Task: estimate the GGA-PBEsol result for SiSeS in No. 127.
Answer: formation energy 0.14 eV/atom

Task: estimate the GGA-PBEsol result for FeCo3Zn4 in No. 123 (under biaxial strain of +3% in the (001) plane).
Answer: volume 11.7 Å³/atom

Q: What does PET-OMat-S (machine-learned potential) give for Sr2TaPt4Si3 in No. 115?
A: The formation energy is -0.79 eV/atom.

Task: estimate the GGA-PBEsol result for ordered HgMnSe0.5Te1.5 in No. 156.
Answer: volume 31.1 Å³/atom

Task: estimate the r²SCAN result for YCu2AlIn in I4mm (at 5 GPa).
Answer: lattice constant a 4.215 Å, lattice constant c 10.10 Å, density 6.626 g/cm³, mean distance to the nearest neighbour 2.549 Å and mean distance from the In site to its 5 nearest neighbours 2.542 Å

Task: estimate the GGA-PBEsol result for ordered PbSnS1.5Te0.5 in No. 25 (uniaxial strain ∥ [100]: -1.2%).
Answer: volume 26.7 Å³/atom

Task: estimate the r²SCAN result for ZnAlPSe in No. 160.
Answer: hole mass (harmonic mean over directions) 0.334 m_e, shear modulus (Hill average) 40.90 GPa, Young's modulus (Hill average) 104.3 GPa, elastic constant C11 140.4 GPa and elastic constant C12 50.08 GPa

Q: What does SG4 give for C3H6CrN2O6 in No. 11 (remark: doubtful)?
A: The hole mass (harmonic mean over directions) is 5.551 m_e.

Task: estimate the r²SCAN result for CeIr3 in No. 166 (uniaxial strain ∥ [11-20]: +0.8%).
Answer: lattice constant c 26.41 Å, density 16.65 g/cm³, mean distance to the nearest neighbour 2.738 Å, shortest distance from Ir to its first shell of neighbours 2.635 Å, longest distance from Ir to its first shell of neighbours 3.487 Å and mean transverse strain -0.322 %
When unstrained CeIr3 (rhombohedral PuNi3 type, R-3m) is measured, a = 5.295, c = 26.219 Å (hexagonal setting, diffraction).

Task: estimate the HSE result for CaPdCuGa2 in No. 119 (at p = 10 GPa).
Answer: density of states within about 0.2 eV of the Fermi level 0.387 states/eV per atom

Q: What does r²SCAN give for CdS in No. 160 (uniaxial [1-100] strain of +3%, laterally clamped)?
A: The hole mass (harmonic mean over directions) is 0.429 m_e, the energy relative to the unstrained cell is 5.290 meV/atom and the uniaxial stress, positive in tension is 2.491 GPa.
Measurements on unstrained CdS (phase not stated) find a hole mass of 0.8 m_e (weighted average).

Task: estimate the MACE-MPA-0 (machine-learned potential) result for Ru4Cu in I4/m.
Answer: formation energy 0.21 eV/atom

Task: estimate the r²SCAN result for Sr2FePtO6 in No. 148.
Answer: formation energy -1.99 eV/atom

Task: estimate the SOGGA result for BaHg2 in No. 74.
Answer: volume 29.1 Å³/atom

Task: estimate the GGA-PBEsol result for Ca3SnF2 in Cmcm (at 1 GPa) (remark: doubtful).
Answer: electron effective mass 0.47 m_e

Task: estimate the PET-OMat-S (machine-learned potential) result for SnSi8C in No. 160.
Answer: shear modulus (Hill average) 38.91 GPa, Young's modulus (Hill average) 100.6 GPa, elastic constant C11 126.8 GPa, elastic constant C12 44.81 GPa, elastic constant C13 53.64 GPa and elastic constant C33 183.4 GPa

Task: estimate the HSE03 result for Mg5PdIn2 in No. 139 (under biaxial strain of +1% in the (001) plane) (remark: doubtful).
Answer: density of states within about 0.2 eV of the Fermi level 0.389 states/eV per atom

Q: What does HISS give for TiNb2Cd in No. 131?
A: The computed band gap is 0.00 eV.

Task: estimate the DFT-LDA result for Hf2N2Se in P63/mmc (remark: doubtful: it includes the strain energy of another functional's geometry).
Answer: formation energy -2.16 eV/atom

Q: What does DFT-LDA give for SrPtO3 in No. 182?
A: The computed band gap is 1.93 eV.

Q: What does HSE give for Fr2KInCl6 in No. 225?
A: The volume is 34.2 Å³/atom.

Task: estimate the GGA-PBEsol result for Cu2ZnSi2 in C2/m.
Answer: formation energy 0.05 eV/atom

Task: estimate the HSE result for SrNiCuAu in No. 6 (under biaxial strain of +0.5% in the (100) plane).
Answer: computed band gap 0.00 eV

Task: estimate the GGA-PBEsol result for Cr3Si-type Nb3Si ((001) biaxial strain, ε∥ = -2.25%, ε⊥ = 0).
Answer: density of states within about 0.2 eV of the Fermi level 1.194 states/eV per atom, energy relative to the unstrained cell 26.76 meV/atom and mean in-plane stress, positive in tension -11.80 GPa

Q: What does evGW0@r2SCAN give for Si2H2Cl4 in No. 14?
A: The computed band gap is 7.72 eV.

Q: What does GGA-PBEsol give for Li5PS in P4/mmm?
A: The elastic Debye temperature is 656.1 K.

Q: What does PBEsol+DMFT give for ordered W0.5Mo0.5IrCo2 in No. 38 (under biaxial strain of -1% in the (001) plane)?
A: The largest lasting moment of a d shell in the paramagnet is 0.302 μB, the largest instantaneous moment of a d shell is 1.759 μB and the mass enhancement of the quasiparticles is 1.452.

Task: estimate the HSE result for CuNiO2 in No. 47 (uniaxial [010] strain of +1%, laterally clamped).
Answer: computed band gap 0.00 eV
When CuNiO2 (phase not stated) is measured, the band gap is 2.4 eV (sol-gel film on p-Si).

Q: What does r²SCAN give for La2TiZnAs2O2 in P-4m2 (+0.75% uniaxial strain along [100])?
A: The lattice constant c is 9.214 Å, the density is 6.155 g/cm³, the mean distance to the nearest neighbour is 2.467 Å, the shortest distance from As to its first shell of neighbours is 2.559 Å, the longest distance from As to its first shell of neighbours is 2.569 Å and the mean transverse strain is -0.214 %.

Q: What does r²SCAN give for Mg2SnHg2Te5 in No. 160?
A: The volume is 28.4 Å³/atom.

Q: What does PET-OMAD-S (machine-learned potential) give for Zr2Ir in No. 140?
A: The volume is 19.6 Å³/atom.

Task: estimate the AM05 result for ordered Ga0.5Al1.5NAs in No. 8 ((010) biaxial strain, ε∥ = -1.5%, ε⊥ = 0).
Answer: density of states within about 0.2 eV of the Fermi level 0.029 states/eV per atom